First-principles data

Task: estimate the SevenNet-0 (machine-learned potential) result for Hf$_2$NiCu (space group Amm2, orthorhombic) (+0.5% equibiaxial strain in (001)).
Answer: strain energy E$_s$ 0.210 meV per atom and average in-plane normal stress (+ tensile, − compressive) 0.436 GPa

Task: estimate the GGA-PBE result for copper indium oxide (space group R3m, rhombohedral).
Answer: density of states within about 0.2 eV of the Fermi energy 0.405 states/eV per atom and average v$_F$ 1.853 10⁵ m/s

Task: estimate the SevenNet-0 (machine-learned potential) result for a sheet of GeS (remark: doubtful: it relaxed to a cell whose proportions differ from the given one's by over 8%).
Answer: softest optical mode frequency at q = 0 (negative if unstable) 59.07 cm⁻¹

Task: estimate the GGA-PBEsol result for monoclinic ordered In0.5Ga0.5AlO3 (space group Cm) (-3% isotropic strain within the (010) plane).
Answer: V/N 10 Å³/atom

Task: estimate the PBE+D3(BJ) result for Hf$_2$Zr$_2$SnS$_{10}$ (space group P-3m1, trigonal) ((0001) biaxial strain, ε$_∥$ = +1.5%, ε$_⊥$ = 0).
Answer: electron effective mass m* 0.62 m_0

Q: What does MACE-MPA-0 (machine-learned potential) give for In$_5$GaN$_6$ (space group Pmm2, orthorhombic)?
A: The V/N is 15 Å³/atom.

Task: estimate the GGA-PBE result for WRuIr2O8 (space group Pmmm).
Answer: a-axis lattice constant 3.126 angstrom, unit-cell edge length b 6.482 angstrom, lattice constant c 6.562 angstrom, calculated density 9.956 g/cc and nearest-neighbor distance averaged over all atoms 1.981 angstrom

Task: estimate the GGA-PBEsol result for LaAg$_2$ (space group P6/mmm, hexagonal).
Answer: a-axis lattice constant 4.776 angstrom, lattice constant c 3.555 angstrom, calculated density 8.387 g/cc and nearest-neighbor distance averaged over all atoms 2.932 angstrom

Task: estimate the r2SCAN+D3(BJ) result for Sb2Te3 (space group R-3m) (-1% biaxial strain in the (0001) plane).
Answer: V/N 32 Å³/atom
Experimentally, unstrained Sb2Te3 (R-3m) has a volume of 31.97 Å³/atom (302 K, diffraction).

Task: estimate the GGA-PBE result for BaSrZr$_2$O$_6$ (space group P4/mmm, tetragonal) (at a pressure of 12 GPa).
Answer: calculated minimum direct energy gap 3.596 eV

Task: estimate the GGA-PBE result for Ti$_2$Ni$_2$GeSi (space group Pmn2$_1$, orthorhombic).
Answer: a-axis lattice constant 3.707 angstrom, unit-cell edge length b 6.222 angstrom, lattice constant c 7.096 angstrom, calculated density 6.369 g/cc and nearest-neighbor distance averaged over all atoms 2.422 angstrom

Q: What does PBE0@PBE give for indium oxide (space group P3$_1$21, trigonal) (-1% equibiaxial strain in (11-20))?
A: The calculated minimum direct energy gap is 2.232 eV.
In experiments on unstrained In2O3 (cubic, Ia-3), the band gap is 2.8 eV.

Q: What does GGA-PBE give for Ni$_{15}$Cu$_4$Ga (space group P4/mmm, tetragonal)?
A: The net magnetic moment μ is 0.3 Bohr magnetons per atom.

Task: estimate the GGA-PBE result for a sheet of SnGe$_2$TeS$_2$Se$_3$ (same cell size and shape as SnPt$_2$TeS$_2$Se$_3$).
Answer: calculated band gap E$_g$ 0.0 eV

Q: What does DFT-LDA give for TaMo2CrN4 (space group P3m1) (at 3 GPa) (remark: doubtful)?
A: The V/N is 9 Å³/atom.

Task: estimate the PET-OMat-S (machine-learned potential) result for MnPtCo$_6$ (space group P4/mmm, tetragonal) (remark: not the ground state).
Answer: V/N 12 Å³/atom

Task: estimate the HSE result for HfZrSe4 (space group P-3m1).
Answer: calculated band gap E$_g$ 0.8 eV

Task: estimate the r2SCAN+D3(BJ) result for AlF3 (space group Pm-3m) (+1% biaxial strain in the (001) plane) (remark: doubtful).
Answer: hole effective mass m$_h$* harmonically averaged over directions 2.329 m_0

Task: estimate the SevenNet-l3i5 (machine-learned potential) result for TaNb3O8 (space group Cmmm) (-1% biaxial strain in the (001) plane).
Answer: V/N 12 Å³/atom

Task: estimate the DFT-LDA result for Al3As2Sb (space group I-4m2).
Answer: ΔH$_f$ -0.4 eV/atom

Task: estimate the PBE+rVV10L result for ScCu$_2$ (space group I4/mmm, tetragonal) (-1.6% equibiaxial strain in (001)).
Answer: density of states within about 0.2 eV of the Fermi energy 0.407 states/eV per atom, average v$_F$ 4.851 10⁵ m/s, strain energy E$_s$ 3.803 meV per atom and average in-plane normal stress (+ tensile, − compressive) -2.498 GPa

Q: What does DFT-LDA give for WGeSi (space group Cm) (+2% biaxial strain in the (001) plane, other dimensions held)?
A: The calculated band gap E$_g$ is 0.0 eV.

Task: estimate the r²SCAN result for Pb$_2$HfTiO$_6$ (space group P4mm, tetragonal).
Answer: ΔH$_f$ -2.7 eV/atom

Task: estimate the PET-OMAD-S (machine-learned potential) result for Hf$_3$Sn$_3$N$_8$ (space group R-3m, rhombohedral).
Answer: polycrystalline shear modulus in the Voigt-Reuss-Hill approximation 85.10 GPa, E$_{Hill}$ 222.4 GPa, single-crystal elastic constant C11 335.9 GPa, single-crystal elastic constant C12 134.4 GPa, single-crystal elastic constant C13 111.8 GPa and single-crystal elastic constant C33 339.5 GPa

Q: What does SCAN give for alpha-aluminum?
A: The bulk modulus B$_0$ is 80 GPa.
In experiments on Al (Fm-3m), the bulk modulus is 77 GPa (polycrystal, rolled).

Q: What does GGA-PBE give for Cd3ZnSSe3 (space group Pm) (on the lattice of Mn3ZnSSe3)?
A: The nearest-neighbor distance averaged over all atoms is 2.446 angstrom and the average nearest-neighbor distance at the 4-coordinate Cd site is 2.555 angstrom.

Task: estimate the GGA-PBEsol result for ZrNbF6 (space group Fm-3m) (-3% biaxial strain in the (001) plane).
Answer: density of states within about 0.2 eV of the Fermi energy 0.869 states/eV per atom, strain energy E$_s$ 32.17 meV per atom and average in-plane normal stress (+ tensile, − compressive) -10.27 GPa

Task: estimate the GGA-PBEsol result for InGaAlP$_3$ (space group P3m1, trigonal) ((0001) biaxial strain, ε$_∥$ = +3%, ε$_⊥$ = 0).
Answer: calculated minimum direct energy gap 0.778 eV

Task: estimate the GGA-PBE result for 4H-silicon carbide (+1% equibiaxial strain in (10-10)).
Answer: average electronic part of the relative permittivity 7.116
Measurements on unstrained SiC (4H, P63mc) find an electronic permittivity of 6.78 (along c).

Q: What does MACE-MPA-0 (machine-learned potential) give for Zr$_2$FePt$_3$ (space group R-3m, rhombohedral) ([0001]–[1-100] shear strain: +5.4%)?
A: The strain energy E$_s$ is 10.28 meV per atom and the tangential stress is 3.553 GPa.

Task: estimate the GGA-PBE result for monoclinic ordered PdTe0.5Se0.5S (space group P2_1) (pressurized to 6 GPa).
Answer: calculated band gap E$_g$ 0.0 eV

Task: estimate the r²SCAN result for zinc-blende SiGe (space group F-43m).
Answer: polycrystalline P-wave velocity 6.614 km s⁻¹, shear sound speed (polycrystalline) 4.039 km s⁻¹ and Debye temperature derived from elastic moduli 478.3 K